formula	symmetry	system	experimental value	functional	mean atomic volume [A^3/atom]
GaAl3O6	R32	R32 order with 38% unlike pairs	-	DFT-PBE	9
GePN$_{3}$	Amm2	-	-	MACE-MPA-0 (machine-learned potential)	12
hexagonal Mo3ReS8	P-6m2	-	-	PBE+D3(BJ)	17
cubic SrRuO$_{3}$	Pm$\bar{3}$m	at 2.5 GPa	SrRuO3 (Pnma) at ambient pressure: volume = 12.08 Å³/atom (diffraction)	MACE-MPA-0 (machine-learned potential)	12
L10 NiCu	-	-	-	DFT (r2SCAN)	11
BaCdAsF	P4/nmm	-	-	DFT (r2SCAN)	24
Sc2GeSiO7	Cm	-	-	MACE-MPA-0+D3(BJ) (machine-learned potential)	12
InGaC$_{3}$N$_{6}$	R3c	-	-	DFT (r2SCAN)	13
Ta$_{2}$S$_{5}$	C2/m	-	-	DFT-PBE	31
PdFe	C2/m	-	-	PET-OMat-S (machine-learned potential)	13
Pt$_{3}$SSe$_{5}$	P3m1	+3% biaxial strain in the (0001) plane	-	DFT (LDA)	19
WCrCN	I$\bar{4}$m2	at 6 GPa	-	SevenNet-0 (machine-learned potential)	10
HfV$_{3}$O$_{8}$	C2/m	-	-	CHGNet 0.3.0 (machine-learned potential)	11
vacancy-ordered double perovskite Rb2TeCl6	Fm-3m	-	volume = 29.66 Å³/atom (diffraction)	DFT-PBE	32
PbCdS$_{2}$	P4/mmm	at 1.5 GPa	-	DFT-PBEsol	23
CaAl$_{2}$HfO$_{6}$	R32	at 3 GPa	-	DFT-PBEsol	10
PtCo$_{3}$Ge$_{4}$	Pm	-	-	DFT-PBE	14
Ge$_{4}$S$_{2}$SeTe	Pmmm	-	-	DFT (r2SCAN)	22
NiSi	Pmmn	+3.6% biaxial strain in the (001) plane	unstrained NiSi (Pnma): volume = 12.09 Å³/atom (diffraction)	DFT-PBE	12
Zr$_{4}$SiC	Imma	-	-	DFT-PBEsol	19
MnP-type PdSi	Pnma	+0.75% biaxial strain in the (001) plane	unstrained PdSi (Pnma): volume = 14.51 Å³/atom (diffraction)	DFT-PBE	15
SnGe2SiO8	Cmm2	-	-	DFT-PBE	10
CrO	P42/mmc	-	-	SCAN	12
BaPb2As2O8	P1	-2% biaxial strain in the (010) plane	-	DFT-PBE	16